cubic Sn<sub>3</sub>Y by GGA-PBEsol → density ρ 7.374 g/cm^3, mean nearest-neighbour (NN) spacing 3.284 angstrom, unit cell dimension a 4.645 angstrom, average distance from the Y site to its 12 nearest neighbors 3.284 angstrom [observed: a = 4.667 Å (experimental value quoted from Kawashima et al.)]
Mo3Pt2 [P63/mmc] by rMS-RPBEl (remark: doubtful: it includes the strain energy of another functional's geometry) → formation energy per atom 0.54 eV atom⁻¹